hexagonal Si2Y by PET-OMAD-S (machine-learned potential) → atomic volume 19 Å3/atom; vs observed: volume = 17.53 Å³/atom (diffraction)
Mg2ZnZr2 (space group I4/mmm, tetragonal) by DFT-r2SCAN → atomic volume 21 Å3/atom
CoNiTa4 (space group I422, tetragonal), +1% uniaxial strain along [001] by DFT-r2SCAN → atomic volume 15 Å3/atom
P2TaV3 (space group I4mm, tetragonal) by DFT-HSE06 → atomic volume 13 Å3/atom
AlSe3TeTlZn (space group P1, triclinic), -1.5% biaxial strain in the (001) plane by PET-MAD-S 1.6 (machine-learned potential) → atomic volume 27 Å3/atom
As4Ba4InTl3 (space group Cm, monoclinic) by DFT-PBEsol → atomic volume 33 Å3/atom
MoNb2Zr (space group P4/mmm, tetragonal) by DFT-PBEsol → atomic volume 18 Å3/atom
BaSeSnTe (space group Pmm2, orthorhombic) by optB88-vdW → atomic volume 37 Å3/atom
ZnTiO3 (space group Cmc21) by optB86b-vdW → atomic volume 11 Å3/atom
stannite Cu2HgS4Sn, -0.75% biaxial strain in the (001) plane by r2SCAN+SOC → atomic volume 21 Å3/atom
CdI2-type I2V, -3% uniaxial strain along [1-100] by rVV10 → atomic volume 32 Å3/atom
TaMo (space group Cmmm) by SCAN+rVV10 → atomic volume 16 Å3/atom
γ'-MoC (space group P63/mmc), at 8 GPa by r2SCAN+SOC → atomic volume 10 Å3/atom
Sc2RhPd (space group P4/mmm) by MACE-MPA-0 (machine-learned potential) → atomic volume 17 Å3/atom
alpha-FSY by vdW-DF-cx → atomic volume 16 Å3/atom; vs observed: FSY (P63/mmc): volume = 19.88 Å³/atom (diffraction)
Fe2Pd3Zn (space group P4/mmm, tetragonal) by DFT (LDA) → atomic volume 13 Å3/atom
CoSi2TaZr (space group F222, orthorhombic) by MACE-MPA-0 (machine-learned potential) → atomic volume 16 Å3/atom
K3O8V2Y (space group P-3m1, trigonal) by DFT-r2SCAN → atomic volume 16 Å3/atom; vs observed: volume = 16.37 Å³/atom (293 K, diffraction)
Al3AsSb2 (space group P-3m1) by DFT-r2SCAN → atomic volume 22 Å3/atom
AgNiO2 (space group P2/m, monoclinic) by DFT-PBEsol → atomic volume 11 Å3/atom; vs observed: AgNiO2 (R-3m): volume = 11.45 Å³/atom (diffraction)
Al3InP2Sb2 (space group Cmm2, orthorhombic) by AM05 → atomic volume 26 Å3/atom
Cu2SSe3SnZn (space group Cm, monoclinic) by PET-MAD-S 1.6 (machine-learned potential) → atomic volume 22 Å3/atom
AlAs3Ga2 (space group I-4m2, tetragonal), +2% biaxial strain in the (001) plane by PET-OMAD-S (machine-learned potential) → atomic volume 23 Å3/atom
Zn2SeTe (space group P-4m2), +1.5% uniaxial strain along [001] by DFT-r2SCAN → atomic volume 26 Å3/atom
wurtzite CdSe (space group P63mc) by rSCAN → atomic volume 29 Å3/atom; vs observed: volume = 28.05 Å³/atom (diffraction)
RbTe2Y (space group P6_3/mmc, hexagonal) by PET-MAD-S 1.6 (machine-learned potential) → atomic volume 37 Å3/atom
Cu2PtTi (space group Cmcm, orthorhombic) by DFT-r2SCAN → atomic volume 14 Å3/atom
GaAlN2 (space group Pmmn), -1% biaxial strain in the (100) plane by DFT-r2SCAN → atomic volume 9 Å3/atom
In3GaP3Sb (space group Pm) by DFT-r2SCAN → atomic volume 27 Å3/atom
Ba3CaSi8 (space group R32, rhombohedral) by MACE-MPA-0 (machine-learned potential) → atomic volume 24 Å3/atom
BeCdGeO4 (space group I-4, tetragonal) by DFT (LDA) → atomic volume 12 Å3/atom
Ge2Hf2NiPt (space group R3m, rhombohedral) by CAM-B3LYP → atomic volume 18 Å3/atom